Computed values

Q: What does GGA-PBEsol give for scandium(III) telluride in Fddd (+1.5% biaxial strain in the (100) plane)?
A: The mean atomic volume is 29 Å³/atom.
When unstrained Sc2Te3 (Fddd) is measured, the volume is 29.41 Å³/atom (298 K, diffraction).

Q: What does GGA-PBEsol give for Ti2MoCo6Al3 in P4/mmm?
A: The density of states N(E) averaged over approximately EF ± 0.4 eV is 0.767 states/eV per atom, the electron spin polarization in an energy window around EF is 7.99 % and the largest local magnetic moment (spin contribution) is 0.465 μ_B.

Q: What does HSE06 give for Sr2Ba2Mg2P2BiSb in Cm?
A: The computed energy gap is 1.0 eV.

Task: estimate the GGA-PBEsol result for high-pressure clinoenstatite (magnesium metasilicate).
Answer: average electron effective mass 0.41 mₑ